Computed values

| crystal | symmetry | case | functional | result | expt. |
|---|---|---|---|---|---|
| LiWO3(OH)·H2O | Pc, #7 | - | DFT-HSE06 | calculated direct band gap 4.03 eV | - |
| hafnium dodecaboride (HfB12) | Fm-3m, #225 | - | DFT-r2SCAN | rms electron velocity at the Fermi level 12.21 10⁵ m/s | - |
| barium calcium iodide BaCaI4 | P2/c, #13 | - | DFT-HSE06 | calculated energy gap 4.76 eV | - |
| LiOH | P4/nmm | - | r2SCAN+D4, averaged at 300 K | average effective mass of holes 3.33 m_e | - |
| cesium platinum hydride Cs3PtH | Pm-3m, #221 | - | r2SCAN+rVV10 | heat of formation -0.09 eV per atom | - |
| Ba-Cu compound BaCu | P63/mmc, #194 | - | DFT-r2SCAN | plasmonic quality factor −ε1/ε2 at 633 nm 1.16; reflectance R at λ = 633 nm 68 %; visible light transmittance of a film 10 nm thick 52 % | - |
| thallium copper selenide TlCu3Se2 | C2/m, #12 | - | r2SCAN+rVV10 | average volume per atom 19.2 Å3/atom | - |
| titanium telluride Ti3Te | Pm-3n, #223 | - | r2SCAN+rVV10, for the best-conducting or the mean polarisation | lowest plasmon energy ħω_p (highest-conductivity or averaged polarization) 19.33 eV | - |
| Sc-Zr-Cu-Pb compound Sc3Zr3CuPb2 | P-62m, #189 | - | DFT-PBE | D_calc 7.26 g cm⁻³; energy relative to the most stable decomposition products 106 meV/atom; crystal binding energy relative to isolated atoms 4.70 eV per atom; density of states at the Fermi level 1.67 per eV per atom | - |
| H5IO3 | Pna21, #33 | - | r2SCAN+D4 | total magnetic moment per atom 0.00 μ_B/atom | - |
| cesium tin oxide Cs2Sn2O3 | Pnma, #62 | - | r2SCAN+rVV10, averaged at 300 K | average effective mass of holes 3.52 m_e | - |
| sodium lithium gallium telluride Na2LiGa3Te6 | I-42d, #122 | - | DD-r2SCANH with spin-orbit coupling | bandgap difference (lowest direct − fundamental, DD-r2SCANH) 0.00 eV | - |
| K-Au-In compound KAu4In6 | P-6m2, #187 | - | DFT-r2SCAN | D_calc 9.82 g cm⁻³; crystal binding energy relative to isolated atoms 2.97 eV per atom; density of states at the Fermi level 0.31 per eV per atom | - |
| copper monotelluride (CuTe) | F-43m, #216 | compare: structure | RPBE | RPBE equilibrium volume 26.63 Å3/atom; ΔEf (RPBE) -0.029 eV per atom | CuTe (Pmmn): volume = 21.37 Å³/atom (diffraction), formation enthalpy = -0.1202 eV/atom (powder, 298 K, high-speed emf) |
| rubidium barium iridium hydride RbBaIrH6 | F-43m, #216 | - | DFT-PBEsol | D_calc 5.32 g cm⁻³ | - |
| CsYO2 | P63/mmc | - | DFT-r2SCAN | high-frequency relative permittivity 3.81; lowest Γ-point optical vibrational wavenumber 44 cm^-1; maximum zone-center phonon frequency with LO-TO splitting 498 cm^-1 | - |
| rock-salt tin monophosphide | - | - | DFT-r2SCAN | heat of formation 0.00 eV per atom | - |
| CaMgSn | Pnma | - | r2SCAN+rVV10 | heat of formation -0.66 eV per atom | - |
| antimonyl iodide (SbOI) | Pnma, #62 | - | r2SCAN+D4 | D_calc 5.24 g cm⁻³; energy relative to the most stable decomposition products 43 meV/atom | - |
| HfN | P63/mmc | - | r2SCAN+rVV10 | D_calc 13.36 g cm⁻³; crystal binding energy relative to isolated atoms 7.35 eV per atom; density of states at the Fermi level 0.305 per eV per atom | HfN (NaCl type, Fm-3m): cohesive energy = 8.03 eV per atom; HfN (cubic, Fm-3m): density = 13.9 g/cm³ |
| strontium palladium platinum arsenide SrPdPtAs2 | I-4m2, #119 | - | r2SCAN+rVV10 | heat of formation -0.80 eV per atom | - |
| sodium niobium vanadium nitride Na2NbVN4 | Pc, #7 | - | DFT-r2SCAN | calculated direct band gap 2.10 eV | - |
| SrCa3N2Br2 | Pm, #6 | - | DFT-r2SCAN | D_calc 3.83 g cm⁻³; energy relative to the most stable decomposition products 13 meV/atom; crystal binding energy relative to isolated atoms 4.13 eV per atom | - |
| PdCuH2 | R-3m | - | DFT-r2SCAN | D_calc 8.93 g cm⁻³; crystal binding energy relative to isolated atoms 3.11 eV per atom; density of states at the Fermi level 0.16 per eV per atom | - |
| Sr2ZnGeN | P21/m, #11 | - | r2SCAN+rVV10 | total magnetic moment per atom 0.04 μ_B/atom | - |
| CaMgC6P | P3m1 | wavelength: 633, thickness: 10 | DFT-r2SCAN | lowest plasma energy ħω_p over all polarisations 0.76 eV; width of the transparency window above the lowest plasmon 0.17 eV; reflectance R at λ = 633 nm 11 %; plasmonic quality factor −ε1/ε2 at 633 nm 0.00; lightness index L* 41; colour coordinate a* 0.00 | - |
| tungsten aluminum boride (WAlB) | Cmcm, #63 | - | DFT-r2SCAN | 300 K resistivity of 8-nm-wide square nanowires calculated with the r²SCAN functional 24.8 micro-ohm cm | - |
| SrGe2OF4 | I4/mmm, #139 | - | DFT-r2SCAN | total magnetic moment per atom 0.00 μ_B/atom | - |
| Cu-Tl-In compound CuTlIn | F-43m, #216 | - | DFT-PBEsol | total magnetic moment per atom 0.00 μ_B/atom | - |
| alpha-NaFeO2-type SrHfN2 | R-3m, #166 | - | DFT-r2SCAN | ε(0) 108.3 | - |
| strontium cadmium phosphide SrCd2P2 | P-3m1, #164 | - | HSE06 with spin-orbit coupling where it matters | electron effective mass 0.14 m_e | - |
| rubidium dichloroiodide (RbICl2) | R-3m, #166 | - | r2SCAN+rVV10 | electron effective mass 1.18 m_e | - |